Calculated properties

r2SCAN+U gives V2Si4O13 (C2) a volume of 14.7 Å³/atom.
DFT (r2SCAN) gives trigonal BaSi2 (P-3m1) a volume of 25.5 Å³/atom. In experiments on it, the volume is 25.20 Å³/atom (diffraction).